PBEsol run on KYCoCl6 (space group P312) finished: lowest zone-centre optic mode frequency (negative when imaginary) = 46.22 1/cm
PBEsol run on hexagonal YbTlSe2 (space group P6_3/mmc, no. 194) finished: ρ = 8.262 g/cc, average nearest-neighbor distance ⟨dNN⟩ = 2.914 Å, lattice parameter a = 4.026 Å, length of lattice vector c = 15.33 Å, average Tl-site bond length (6 nearest neighbors) = 3.247 Å
r²SCAN run on tetragonal Mn3P (space group I-4, no. 82) (remark: doubtful) finished: mean atomic volume = 12.9 Å^3/atom; vs expt.: volume 12.13 Å³/atom (diffraction)
PBEsol run on rhombohedral AlBiF6 (space group R-3, no. 148) finished: formation energy = -2.98 eV per atom
r²SCAN run on hexagonal AlB2As3 (space group P6_3mc, no. 186) finished: mean atomic volume = 16.6 Å^3/atom
TASK run on KTP-type TiRbPO5 (remark: doubtful) finished: hole effective mass (harmonic mean over directions) = 2.078 m_e
r2SCANh run on monoclinic Ag3P11 (space group Cm, no. 8), -1% (100) biaxial strain finished: calculated VBM–CBM gap = 1.43 eV
HSE06 run on rhombohedral Mo4V9 (space group R-3m, no. 166) finished: calculated VBM–CBM gap = 0.00 eV
r²SCAN run on AlYO3 perovskite finished: me* = 1.82 m_e
PBEsol run on monoclinic Gd6GeTe3Se2 (space group C2/m, no. 12) (remark: not the ground state) finished: mean atomic volume = 26.7 Å^3/atom
rVV10 run on monoclinic C7H3F2As (space group P2_1/m, no. 11) finished: bulk modulus B = 10 GPa
MACE-MPA-0+D3(BJ) (machine-learned potential) run on C6H12Bi2O8 (space group P-1) (remark: doubtful: it relaxed to a cell whose proportions differ from the given one's by over 8%; without LO-TO splitting) finished: highest optical phonon frequency at Γ = 3550 1/cm
DSH run on Ruddlesden-Popper Sr2TiO4 (space group I4/mmm) finished: calculated lowest direct bandgap = 5.000 eV
LDA run on Mn2Ga3 (space group P-3m1), -2.4% biaxial strain in the (0001) plane finished: magnetization M = 0.53 μB per atom
PBEsol run on Nb5Al3C (space group P63/mcm) finished: near-Fermi-level density of states (DOS, window half-width ≈ 0.4 eV) = 0.543 states/eV per atom
PBEsol run on rhombohedral LuSbO3 (space group R3m, no. 160) finished: me* = 0.66 m_e
r²SCAN run on orthorhombic NiPtMoMn (space group Pmmm, no. 47) (remark: doubtful) finished: mean atomic volume = 13.7 Å^3/atom
HSE06 run on TeSe3O (space group P1) finished: calculated lowest direct bandgap = 1.975 eV
MACE-MPA-0 (machine-learned potential) run on Ag2Sb2MnSe6 (space group C2), C2 order with 44% unlike pairs finished: bulk modulus B = 37 GPa
LDA run on CaCo2As2 (space group I4/mmm) finished: calculated VBM–CBM gap = 0.00 eV
PET-MAD-S 1.6 (machine-learned potential) run on trigonal WTa2Hf3N6 (space group P3m1, no. 156), under uniaxial strain of +1.5% in the [11-20] direction finished: mean atomic volume = 11.0 Å^3/atom
r²SCAN run on orthorhombic Co2Nb2GeSi (space group Pmc2_1, no. 26) finished: lattice parameter a = 3.677 Å, lattice parameter b = 7.059 Å, length of lattice vector c = 6.263 Å, ρ = 8.262 g/cc, average nearest-neighbor distance ⟨dNN⟩ = 2.405 Å
rev-vdW-DF2 run on rhombohedral Ge3In2Te6 (space group R-3m, no. 166) finished: near-Fermi-level density of states (DOS, window half-width ≈ 0.4 eV) = 0.325 states/eV per atom
PBEsol run on RuO2 (space group P42/mnm), +4.5% shear strain between [100] and [001] finished: reflectance (589 nm) = 39.36 %, optical constant n at 589 nm = 0.729, 589 nm extinction coefficient = 1.349, optical constant n at 193 nm = 2.247, 193 nm extinction coefficient = 1.273